Calculated properties

## Mg4ZnO5 [No. 166], -0.8% (0001) biaxial strain
r2SCAN results
volume: 9.2 Å³/atom

## Gd2Si2O7 [No. 12], +0.75% (100) biaxial strain
PBEsol results
volume: 13.5 Å³/atom
measured: unstrained Gd2Si2O7 (P-1): volume = 12.29 Å³/atom (diffraction)

## Ag2CaGeCl6 [No. 146]
LDA results
volume: 23.1 Å³/atom

## Sr2CaPbTe4 [P2/m]
HSE06 results
energy of formation: -1.54 eV/atom